We ran PBE+D3(BJ) on ScTe4V (space group P-6m2) and found that its mass per unit volume is 6.462 g/cm^3, its average nearest-neighbor distance ⟨d_NN⟩ is 2.799 Å, its length of lattice vector a is 3.599 Å, its unit cell dimension c is 13.89 Å and its average nearest-neighbor distance at the 6-coordinate Sc site is 2.897 Å.
We ran rev-vdW-DF2 on CSn2Te2 (space group I4/mmm) and found that its mass per unit volume is 7.223 g/cm^3, its average nearest-neighbor distance ⟨d_NN⟩ is 2.583 Å, its length of lattice vector a is 5.063 Å, its unit cell dimension c is 9.053 Å and its average nearest-neighbor distance at the 2-coordinate Sn site is 2.531 Å.
When SnWTe4 (space group P2/m) is calculated with rev-vdW-DF2, the mass per unit volume is 7.712 g/cm^3, the average nearest-neighbor distance ⟨d_NN⟩ is 2.774 Å, the length of lattice vector a is 6.210 Å, the lattice parameter b is 3.715 Å, the unit cell dimension c is 7.620 Å and the angle between the a and c axes of the conventional cell is 95.29 °.
We ran PBEsol on ordered HgS0.6Se0.4 (space group R-3m) and found that its mass per unit volume is 9.759 g/cm^3, its average nearest-neighbor distance ⟨d_NN⟩ is 2.758 Å, its length of lattice vector a is 3.916 Å, its unit cell dimension c is 48.32 Å and its average nearest-neighbor distance at the 6-coordinate Hg site is 2.777 Å.
When Ba2NbO6Zr (space group P4/mmm) is calculated with PBEsol, the mass per unit volume is 6.506 g/cm^3, the average nearest-neighbor distance ⟨d_NN⟩ is 2.223 Å, the length of lattice vector a is 4.134 Å, the unit cell dimension c is 8.286 Å and the average nearest-neighbor distance at the 6-coordinate Nb site is 2.052 Å.
When ordered Cd0.25Mg0.75S (space group Amm2) is calculated with PBEsol, the mass per unit volume is 2.698 g/cm^3, the average nearest-neighbor distance ⟨d_NN⟩ is 2.443 Å, the length of lattice vector a is 4.092 Å, the lattice parameter b is 9.662 Å, the unit cell dimension c is 9.763 Å and the average nearest-neighbor distance at the 4-coordinate Mg site is 2.450 Å.
When ordered InSbSe1.5Te1.5 (space group Cm) is calculated with PBE+D3(BJ), the mass per unit volume is 6.398 g/cm^3, the average nearest-neighbor distance ⟨d_NN⟩ is 2.830 Å, the length of lattice vector a is 19.00 Å, the lattice parameter b is 4.176 Å, the unit cell dimension c is 7.199 Å and the angle between the a and c axes of the conventional cell is 96.71 °.
As measured, InP (F-43m) has a density of 4.787 g/cm³ (300 K). As measured, InP (P63mc) has a = 4.142, c = 6.801 Å (nanostructure, X-ray diffraction). We ran PBE on WZ indium phosphide and found that its mass per unit volume is 4.578 g/cm^3, its average nearest-neighbor distance ⟨d_NN⟩ is 2.578 Å, its length of lattice vector a is 4.206 Å, its unit cell dimension c is 6.901 Å and its average nearest-neighbor distance at the 4-coordinate In site is 2.580 Å.
When GeZn6O7 (space group C2/m) is calculated with PBE, the mass per unit volume is 6.417 g/cm^3, the average nearest-neighbor distance ⟨d_NN⟩ is 2.135 Å, the length of lattice vector a is 10.31 Å, the lattice parameter b is 3.100 Å, the unit cell dimension c is 9.389 Å and the angle between the a and c axes of the conventional cell is 95.59 °.
We ran PBEsol on AlCd2 (space group I4/mmm) and found that its mass per unit volume is 6.890 g/cm^3, its length of lattice vector a is 3.852 Å and its average nearest-neighbor distance at the 14-coordinate Cd site is 3.230 Å.
We ran PBE on Al5P2As3 (space group R3m) and found that its mass per unit volume is 3.121 g/cm^3, its average nearest-neighbor distance ⟨d_NN⟩ is 2.422 Å, its length of lattice vector a is 3.988 Å, its unit cell dimension c is 48.85 Å and its average nearest-neighbor distance at the 4-coordinate Al site is 2.443 Å.
We ran PBE+D3(BJ) on Br2LaN2Sb (space group Pmm2) and found that its mass per unit volume is 5.207 g/cm^3, its average nearest-neighbor distance ⟨d_NN⟩ is 2.427 Å, its length of lattice vector a is 3.764 Å, its lattice parameter b is 4.138 Å, its unit cell dimension c is 9.184 Å and its average nearest-neighbor distance at the 4-coordinate Sb site is 2.162 Å.
When CoCu2Ni (space group I-4m2) is calculated with PBEsol, the mass per unit volume is 9.366 g/cm^3, the average nearest-neighbor distance ⟨d_NN⟩ is 2.480 Å, the length of lattice vector a is 3.528 Å, the unit cell dimension c is 6.972 Å and the average nearest-neighbor distance at the 12-coordinate Cu site is 2.485 Å.
As measured, KNbO3 (Amm2) has a density of 4.62 g/cm³ (distorted perovskite) and a = 3.971, b = 5.693, c = 5.713 Å (orthorhombic perovskite, ceramic, 300 K, Amm2 setting, X-ray diffraction, on the paper's own axes). When KNbO3 (space group Amm2) (started as Amm2) is calculated with PBEsol, the mass per unit volume is 4.665 g/cm^3, the length of lattice vector a is 3.949 Å, the lattice parameter b is 5.684 Å and the unit cell dimension c is 5.709 Å.
We ran PBE on Mo5N6Ta (space group P-6m2) and found that its mass per unit volume is 10.01 g/cm^3, its average nearest-neighbor distance ⟨d_NN⟩ is 2.187 Å, its length of lattice vector a is 2.888 Å, its unit cell dimension c is 17.10 Å and its average nearest-neighbor distance at the 6-coordinate Mo site is 2.192 Å.
When Ge2BiSb3Se8 (space group C222) is calculated with PBE, the mass per unit volume is 5.926 g/cm^3, the average nearest-neighbor distance ⟨d_NN⟩ is 2.831 Å, the length of lattice vector a is 8.148 Å, the lattice parameter b is 11.41 Å, the unit cell dimension c is 8.148 Å and the average first-shell bond length around the Se site is 2.873 Å.
We ran r2SCAN on Br6CuK2Pb (space group Fm-3m) and found that its mass per unit volume is 4.237 g/cm^3, its average nearest-neighbor distance ⟨d_NN⟩ is 2.862 Å, its length of lattice vector a is 10.91 Å and its average nearest-neighbor distance at the 12-coordinate K site is 3.860 Å.
We ran PBEsol on BaMn2O5Sr (space group Pmmm) and found that its mass per unit volume is 5.982 g/cm^3, its average nearest-neighbor distance ⟨d_NN⟩ is 2.085 Å, its length of lattice vector a is 3.812 Å, its lattice parameter b is 5.474 Å, its unit cell dimension c is 5.518 Å and its average nearest-neighbor distance at the 10-coordinate Ba site is 2.757 Å.
We ran PBE on ordered Sc0.5Ga0.5N (space group Pmmn) and found that its mass per unit volume is 5.542 g/cm^3, its average nearest-neighbor distance ⟨d_NN⟩ is 2.154 Å, its length of lattice vector a is 3.114 Å, its lattice parameter b is 4.490 Å, its unit cell dimension c is 6.115 Å and its average nearest-neighbor distance at the 6-coordinate Ga site is 2.179 Å.
When TlSe (tetragonal, I4/mcm) is measured, the density is 8.15 g/cm³. When TlSe (thallium monoselenide) (space group Pm-3m) is calculated with PBE, the mass per unit volume is 8.884 g/cm^3, the average nearest-neighbor distance ⟨d_NN⟩ is 3.252 Å, the length of lattice vector a is 3.755 Å and the minimum distance from Tl to any other atom is 3.252 Å.
Measurements on unstrained C (diamond, Fd-3m) find a density of 3.5 g/cm³ (300 K). When cubic diamond (carbon) (uniaxial strain ∥ [110]: -0.5%) is calculated with r2SCAN, the mass per unit volume is 3.551 g/cm^3, the average nearest-neighbor distance ⟨d_NN⟩ is 1.537 Å, the distance from carbon to the closest atom in its first coordination shell is 1.537 Å, the maximum distance from C to its first-shell neighbors is 1.542 Å and the mean strain normal to the load axis is 0.030 %.
As measured, YScO3 (perovskite, Pnma) has a density of 4.931 g/cm³ (from unit-cell volume). We ran PBE on YScO3 (space group Pmm2) and found that its mass per unit volume is 4.232 g/cm^3, its average nearest-neighbor distance ⟨d_NN⟩ is 2.157 Å, its length of lattice vector a is 3.507 Å, its lattice parameter b is 3.810 Å, its unit cell dimension c is 5.340 Å and its average nearest-neighbor distance at the 6-coordinate Y site is 2.302 Å.
We ran PBE on ordered Sr0.5Ca0.5Zr0.5Ti0.5O3 (space group P42/m) and found that its mass per unit volume is 4.704 g/cm^3, its average nearest-neighbor distance ⟨d_NN⟩ is 2.100 Å, its length of lattice vector a is 5.618 Å and its unit cell dimension c is 8.113 Å.
In experiments on GaRu (Pm-3m), a = 3.01 Å (CsCl type). When B2 GaRu (space group Pm-3m) is calculated with PBEsol, the mass per unit volume is 10.57 g/cm^3, the average nearest-neighbor distance ⟨d_NN⟩ is 2.593 Å, the length of lattice vector a is 2.994 Å and the average nearest-neighbor distance at the 8-coordinate Ga site is 2.593 Å.
Measurements on unstrained KTaO3 (cubic, Pm-3m) find a density of 7.015 g/cm³ (single crystal). We ran PBEsol on cubic potassium tantalate (-2% (001) biaxial strain) and found that its mass per unit volume is 7.269 g/cm^3, its average nearest-neighbor distance ⟨d_NN⟩ is 2.125 Å, its distance from potassium to the closest atom in its first coordination shell is 2.762 Å, its maximum distance from K to its first-shell neighbors is 2.800 Å and its out-of-plane strain ε_⊥ for the (001) orientation is 0.727 %.
We ran PBEsol on ordered Ca3Sn0.5Ge0.5O (space group P4/mmm) (P4/mmm ordering, 33% unlike pairs) and found that its mass per unit volume is 3.646 g/cm^3 and its average nearest-neighbor distance ⟨d_NN⟩ is 2.551 Å.
We ran PBEsol on AgAl (space group P-3m1) and found that its mass per unit volume is 6.847 g/cm^3, its average nearest-neighbor distance ⟨d_NN⟩ is 2.739 Å, its length of lattice vector a is 2.906 Å, its unit cell dimension c is 8.941 Å and its average nearest-neighbor distance at the 12-coordinate Ag site is 2.864 Å.
We ran PBE on ordered PbSe0.5Te0.5 (space group P-4m2) and found that its mass per unit volume is 5.757 g/cm^3, its average nearest-neighbor distance ⟨d_NN⟩ is 3.033 Å, its length of lattice vector a is 5.028 Å, its unit cell dimension c is 7.084 Å and its average nearest-neighbor distance at the 4-coordinate Pb site is 3.078 Å.
We ran rev-vdW-DF2 on Ge2BiAsTe5 (space group P3m1) and found that its mass per unit volume is 6.731 g/cm^3, its average nearest-neighbor distance ⟨d_NN⟩ is 2.973 Å, its length of lattice vector a is 4.240 Å, its unit cell dimension c is 16.91 Å and its average nearest-neighbor distance at the 6-coordinate Bi site is 3.155 Å.
We ran r2SCAN on PbSeTe4Zn4 (space group R3m) and found that its mass per unit volume is 5.809 g/cm^3, its average nearest-neighbor distance ⟨d_NN⟩ is 2.639 Å, its length of lattice vector a is 4.292 Å, its unit cell dimension c is 56.88 Å and its average nearest-neighbor distance at the 4-coordinate Zn site is 2.617 Å.
We ran LDA on WS3 (tungsten trisulfide) (space group Pm-3m) and found that its mass per unit volume is 4.762 g/cm^3, its average nearest-neighbor distance ⟨d_NN⟩ is 2.302 Å, its length of lattice vector a is 4.605 Å and its average nearest-neighbor distance at the 2-coordinate S site is 2.302 Å.
In the lab, RuSi (Pm-3m) shows a density of 8.5 g/cm³ (β, B2) and a = 2.913 Å (powder). We ran PBEsol on B2 ruthenium monosilicide and found that its mass per unit volume is 8.715 g/cm^3, its average nearest-neighbor distance ⟨d_NN⟩ is 2.519 Å, its length of lattice vector a is 2.909 Å and its average nearest-neighbor distance at the 8-coordinate Si site is 2.519 Å.